DFT results

Formula; Symmetry; Case; Theory; Remark; Result; experiment
TaNb₂N₃; Amm2, #38; +4.5% uniaxial strain along [010]; MACE-MPA-0 (machine-learned potential); -; "total energy per atom referenced to zero strain 32.83 meV/atom; uniaxial stress (tension positive) 20.75 GPa"; -
PtNi₂; Immm, #71; -; PBEsol; -; "density of states within about 0.2 eV of the Fermi energy 1.545 states/eV per atom; mean magnitude of the group velocity on the Fermi surface 2.623 10⁵ m/s; spin polarisation near the Fermi level -71.48 %; largest local magnetic moment (spin contribution) 0.731 μB"; -
cesium-I; -; -; PBE; -; volume per atom 116.7 Å3/atom; volume = 111.66 Å³/atom (78 K, diffraction)
Ge₈Se₃Te₅; Cm, #8; -1.5% biaxial strain in the (001) plane; HSE06@PBE; -; calculated band-gap energy 0.59 eV; -
Pb₂SnNb₃O₉; P4/mmm, #123; +4.5% shear strain between [001] and [100]; PBEsol; -; "density of states within about 0.4 eV of the Fermi energy 0.339 states/eV per atom; total energy per atom referenced to zero strain 0.760 meV/atom; shearing stress 0.592 GPa"; -
PtP₂SnSe₆; C2, #5; +1% uniaxial strain along [001], other dimensions held; r2SCAN+rVV10; -; harmonic mean of the directional hole effective masses 2.028 m0; -
TaHfPt2Te8; P2/m; -; PBEsol; -; density of states within about 0.4 eV of the Fermi energy 0.589 states/eV per atom; -
GeSi₇; Amm2, #38; -; HSE06@PBE; -; calculated band-gap energy 1.05 eV; -
PrCoGa₃; C2/m, #12; -; PBE; -; ΔHf -0.48 eV/atom; -
NbW₃Se₈; P6̄m2, #187; +2% biaxial strain in the (0001) plane; rVV10; without LO-TO splitting; highest phonon wavenumber at q = 0 (without LO–TO splitting) 290 cm⁻¹; -
InGaN₂; P3m1, #156; +3% biaxial strain in the (11-20) plane; PBEsol; -; "total energy per atom referenced to zero strain 21.27 meV/atom; avg. in-plane stress (+ = tension) 8.486 GPa"; -
Hf₃ZrS₈; I4̄2m, #121; -; LDA; -; CBM effective mass 0.21 m0; -